Computed values

According to DD-PBE0, GaB2N2As (No. 42) has a computed E_g^dir of 1.695 eV.
At the DFT (LDA) level, chalcopyrite beryllium silicon nitride shows a computed E_g^dir of 3.484 eV.
At the HSE12 level, ε-Bi2O3 (Pccn) (-3.6% biaxial strain in the (001) plane) shows a computed E_g^dir of 3.269 eV. In the lab, unstrained Bi2O3 (β, tetragonal, P-421c) shows a band gap of 2.58 eV.
At the DFT-HSE06 level, the sodium tantalum selenide Na3TaSe4 (No. 121) shows a computed E_g^dir of 3.422 eV.
According to EV93, Cs2GeCl3Br (No. 107) has a computed E_g^dir of 1.849 eV.
According to DFT-PBEsol, CaSeO4 (calcium selenate) (No. 88) has a computed E_g^dir of 3.520 eV.
According to DFT-HSE06, NaNbO3 (sodium niobium oxide) (No. 221) has a computed E_g^dir of 3.817 eV. Measurements on NaNbO3 (Pbcm) find a smallest direct gap of 4.45 eV (295 K, spectroscopic ellipsometry).
According to DD-PBE0, Zn2PN3 (Cmce) has a computed E_g^dir of 2.891 eV and a median energy of optical excitations of 8.734 eV.